According to PBE+U, orthorhombic Mn4OF6 [#68] has a cell volume per atom of 12.6 Å³/atom.
At the PET-OMAD-S (machine-learned potential) level, trigonal Lu2ScGa9 intermetallic [#164] shows a cell volume per atom of 17.4 Å³/atom.
At the r2SCAN level, FeCo2Pd [C2/m] shows a cell volume per atom of 12.6 Å³/atom.
At the MEAM (force field) level, W [Fm-3m] shows a cell volume per atom of 16.1 Å³/atom. Experiment gives W (Im-3m) a volume of 15.85 Å³/atom (298 K, diffraction).
At the MEAM (force field) level, zinc-blende AlN ((110)-plane biaxial strain: +1.6%) shows a cell volume per atom of 10.6 Å³/atom. Experiment gives unstrained AlN (P63mc) a volume of 10.43 Å³/atom (diffraction).
According to LDA, rhombohedral InS (indium sulfide) [#160] has a cell volume per atom of 25.0 Å³/atom. As measured, InS (Pnnm) has a volume of 23.29 Å³/atom (diffraction).
According to PET-OMAD-S (machine-learned potential), orthorhombic Ta2SiGe [#25] (uniaxially strained by +1% along [010]) has a cell volume per atom of 16.0 Å³/atom.
At the PBE+D3(BJ) level, Re2S3Te [P3m1] shows a cell volume per atom of 18.7 Å³/atom.
According to PBEsol, triclinic Hf2ZrSi3N8 [#1] ((010)-plane biaxial strain: -2%) has a cell volume per atom of 11.2 Å³/atom.
At the PET-OMat-S (machine-learned potential) level, Ti2Nb3N5 [P-6m2] shows a cell volume per atom of 10.6 Å³/atom.
According to PBE, wurtzite MgTe (uniaxially strained by +0.8% along [0001]) has a cell volume per atom of 34.6 Å³/atom. Experiment gives unstrained MgTe (P63mc) a volume of 32.42 Å³/atom (diffraction).
At the PBEsol level, Ba2ZrHfO6 [Fm-3m] shows a cell volume per atom of 14.4 Å³/atom.
At the PBEsol level, K10N3I [P-6m2] (+1.2% uniaxial strain along [0001]) shows a cell volume per atom of 36.5 Å³/atom.
According to Stillinger-Weber (force field), wurtzite GaN [P63mc] (+1% biaxial strain in the (0001) plane) has a cell volume per atom of 11.6 Å³/atom. As measured, unstrained GaN (P63mc) has a volume of 11.52 Å³/atom (diffraction).
At the GFN1-xTB (tight binding) level, hexagonal SiGe [#187] ((10-10)-plane biaxial strain: -0.5%) shows a cell volume per atom of 23.0 Å³/atom.
According to rev-vdW-DF2, monoclinic SnO2 (tin oxide) [#15] has a cell volume per atom of 15.8 Å³/atom. As measured, SnO2 (P42/mnm) has a volume of 11.91 Å³/atom (diffraction).
According to MACE-MPA-0 (machine-learned potential), CaCdAlSi2 [P3m1] has a cell volume per atom of 22.6 Å³/atom.
At the PBE level, tetragonal HfZrTi2O8 (hafnium zirconium titanium oxide) [#119] shows a cell volume per atom of 12.5 Å³/atom.
According to BLYP, monoclinic VCuCl2F [#12] (at 3 GPa) has a cell volume per atom of 18.1 Å³/atom.
According to PBE, tetragonal Sr2HfNbO6 (strontium hafnium niobium oxide) [#123] has a cell volume per atom of 13.8 Å³/atom.
According to PBEsol, monoclinic GaAl3N4 (gallium aluminum nitride) [#8] (P3m1 ordered phase) has a cell volume per atom of 10.7 Å³/atom.
According to MACE-MPA-0 (machine-learned potential), tetragonal ZrNbO4 (zirconium niobium oxide) [#123] has a cell volume per atom of 11.0 Å³/atom.
At the PBE level, tetragonal BaSrRu2O6 (barium strontium ruthenium oxide) [#123] (uniaxially strained by -1% along [110]) shows a cell volume per atom of 12.8 Å³/atom.
At the PBE level, monoclinic Pt3PdGeSi3 [#6] ((010)-plane biaxial strain: +1.5%) shows a cell volume per atom of 15.9 Å³/atom.